Calculated properties

β-Ge$_{3}$N$_{4}$ (P6$_{3}$/m) by PBE0@PBE -> theoretical band gap 4.2 eV
GeBi$_{2}$Se$_{4}$ (R3m), freestanding sheet, 1 ML by r2SCAN -> theoretical band gap 0.2 eV
rutile SnO$_{2}$ (110) (P4$_{2}$/mnm), 10.1 Å thick film by HSE06@PBE -> theoretical band gap 2.2 eV [lab value: SnO2 (P42/mnm): band gap 3.5 eV (n-type electrode)]
InBi (P4/nmm), (100) surface, 9.8 Å film by LDA -> theoretical band gap 0.0 eV
ScNbGa2 (P4/mmm), (110) surface, 6.1 Å film by PBE -> theoretical band gap 0.0 eV
ScAlN$_{2}$ (C2/m) by optB88-vdW -> theoretical band gap 0.9 eV
Sc$_{2}$V (11$\bar{2}$0) (P$\bar{6}$m2), 7.0 Å thick film by PBE -> theoretical band gap 0.0 eV
L10 NiFe (110), 10.5 Å thick film by PW91 -> theoretical band gap 0.0 eV
Y$_{2}$InAlO$_{6}$ (R3) by HSE06@PBE -> theoretical band gap 5.5 eV
SrBiS$_{2}$F (P4/nmm), freestanding sheet, 2 ML by optB88-vdW (remark: doubtful: the k-points may have missed a band edge, or a crossing of bands) -> theoretical band gap 0.8 eV [lab value: bulk SrBiS2F (tetragonal layered, P4/nmm): band gap 1.07 eV (powder, optical absorption)]
SiO$_{2}$, film with its surfaces parallel to the (0001) planes, thickness ≈ 7 Å by HSE06@PBE -> theoretical band gap 5.3 eV
ZnCdIn$_{4}$S$_{8}$ (F$\bar{4}$3m) by PBEsol -> theoretical band gap 1.1 eV